compound, space group, system, functional, calculated electronic band gap [eV], experiment
indium aluminum phosphide (In2AlP3), Cc, "(010) slab, t_film = 7.0 Å", r2SCAN+D3(BJ), 1.88, -
C, Fd-3m, -, PBE0, 6.11, "band gap 5.5 eV (diamond, 300 K)"
RuAl2 intermetallic, I4/mmm, "(100) slab, t_film = 9.5 Å", HSE06, 0.00, "bulk RuAl2 (Fddd): band gap 0.3 eV (polycrystal, 95% dense, Arrhenius fit of resistivity above 500 K)"
tungsten titanium carbide (WTiC2), R-3m, "(11-20) slab, t_film = 9.1 Å", GGA-PBE, 0.00, -
ScInN2, R-3m, -, PBEsol0, 3.81, -
HfSiO4, F-43m, -, PBE0@PBE, 7.16, HfSiO4 (amorphous): band gap 6.0 eV
barium calcium fluoride (BaCaF4), R-3m, "(11-20) slab, t_film = 10.3 Å", PBE0@PBE, 8.08, -
monoclinic KO3Cl(010) slab, P21/m, t_film = 5.6 Å, PBE0@PBE, 7.67, bulk KO3Cl (P21/m): band gap 8.0 eV (reflection and photoemission yield spectra)
scandium tantalum oxide (ScTaO4), Cmmm, -, GW (G₀W₀@PBE), 4.02, -
rutile (TiO2), -, "(100) slab, t_film = 11.5 Å", HSEsol, 3.54, "bulk TiO2 (rutile, P42/mnm): band gap 3.1 eV (nominal reported gap)"
In2GaTe2Se(11-20) slab, P3m1, t_film = 4.2 Å, revPBE, 0.00, -
Rb2SiBrI5, I4mm, "(100) surface, 7.9 Å film", GGA-PBEsol, 0.69, -
Zn2SeTe, R3m, -, HSE06, 1.52, "ZnSe0.5Te0.5 (alloy, F-43m): band gap 2.12 eV"
SnSb2Te4, R-3m, "nanosheet, number of layers: 1", HSEsol, 0.81, -
Mg2Cd4SeTe5, Cm, -, HSE06@PBE, 1.81, -
In4TeSe2S, Cm, -, r2SCAN+D3(BJ), 0.84, -